Computed values

tetragonal Ti5Ta2 [I4/mmm, No. 139] by rMS-RPBEl => volume 17.5 Å³/atom
YAlI4 [C2/m] by DFT (LDA) => volume 36.8 Å³/atom
rhombohedral ordered Ge0.5Si2.5C [R3m, No. 160] by DFT (r2SCAN) => volume 15.1 Å³/atom
monoclinic Al5Cu2 [C2/m, No. 12] by hybrid DFT (HSE06) => volume 15.0 Å³/atom
orthorhombic ordered Si0.5Ge0.5 [Pmma, No. 51] by PET-OMAD-S (machine-learned potential) => volume 21.2 Å³/atom
BaAu2O4 [I41/a], +2.4% uniaxial strain along [001] by WC => volume 15.2 Å³/atom; vs measured: unstrained BaAu2O4 (I41/a): volume 15.14 Å³/atom (diffraction)
rhombohedral Ba4N2HI [R-3m, No. 166] by MACE-MPA-0 (machine-learned potential) => volume 28.5 Å³/atom
rhombohedral Hg3BeS2Te2 [R3m, No. 160] by HSEsol => volume 26.3 Å³/atom
MoC [Cmcm] by DFT (r2SCAN) => volume 11.3 Å³/atom
rhombohedral VAuO3 [R-3, No. 148] by MACE-MPA-0 (machine-learned potential) => volume 12.6 Å³/atom
trigonal AuGeSb [P3m1, No. 156] by BEEF-vdW => volume 23.3 Å³/atom
MgMoN2 [P63/mmc], +2% uniaxial strain along [0001] by vdW-DF-C09 => volume 9.9 Å³/atom; vs measured: unstrained MgMoN2 (P63/mmc): volume 9.68 Å³/atom (298 K, diffraction)
tetragonal Fe2Sr2OS2Cl2 [I4/mmm, No. 139], +2% axial strain in the [001] direction by MACE-MPA-0 (machine-learned potential) => volume 21.0 Å³/atom
monoclinic Ag2Ba2S2Se [C2/m, No. 12] by DFT (r2SCAN) => volume 28.6 Å³/atom
tetragonal Sn7In [I-42m, No. 121] by AM05 => volume 26.8 Å³/atom
tetragonal ordered PbSi1.5Ge0.5C2 [I-4m2, No. 119] by DFT (r2SCAN) => volume 15.2 Å³/atom
cubic AuMoZr2 [Fm-3m, No. 225], (001)-plane biaxial strain: +2% by hybrid DFT (HSE06) => volume 19.3 Å³/atom
rhombohedral V2NbC2 [R-3m, No. 166] by hybrid DFT (HSE06) => volume 10.9 Å³/atom
monoclinic GaTa [P2_1/m, No. 11] by PET-MAD-S 1.6 (machine-learned potential) => volume 16.3 Å³/atom
orthorhombic Ni4YSi [Cmmm, No. 65] by hybrid DFT (HSE06) => volume 13.3 Å³/atom
tetragonal ordered In0.8Ga0.2As [I-4, No. 82] by MACE-MPA-0 (machine-learned potential) => volume 28.5 Å³/atom
tetragonal PdLa2Mg2 [I4/mmm, No. 139] by hybrid DFT (HSE06) => volume 27.5 Å³/atom
trigonal InBNP [P3m1, No. 156], 2.5 GPa by PBEsol0 => volume 13.3 Å³/atom
trigonal ordered Mg0.5Hg0.5S [P3m1, No. 156] by DFT (PBEsol) => volume 24.0 Å³/atom
triclinic GaBr2I [P-1, No. 2], 8 GPa by BEEF-vdW => volume 27.1 Å³/atom
trigonal YLa2O3 [P-3m1, No. 164] by DFT (LDA) => volume 15.1 Å³/atom
rhombohedral IrLiTe2 [R-3m, No. 166] by r²SCAN+D3(BJ) => volume 22.5 Å³/atom
orthorhombic Ir5V3 [Amm2, No. 38] by DFT (r2SCAN) => volume 13.7 Å³/atom
tetragonal Al5Pd4Ni [P4/mmm, No. 123] by DFT (r2SCAN) => volume 13.7 Å³/atom
monoclinic NbYO4 [P2/c, No. 13], -1.2% axial strain in the [100] direction by DFT (PBEsol) => volume 12.0 Å³/atom; vs measured: unstrained NbYO4 (C2/c): volume 12.22 Å³/atom (diffraction)
monoclinic CdK2Br2Cl2 [C2/m, No. 12], (001)-plane biaxial strain: -1.5% by DFT (r2SCAN) => volume 30.1 Å³/atom
NbMo2W [P4/mmm] by hybrid DFT (HSE06) => volume 16.0 Å³/atom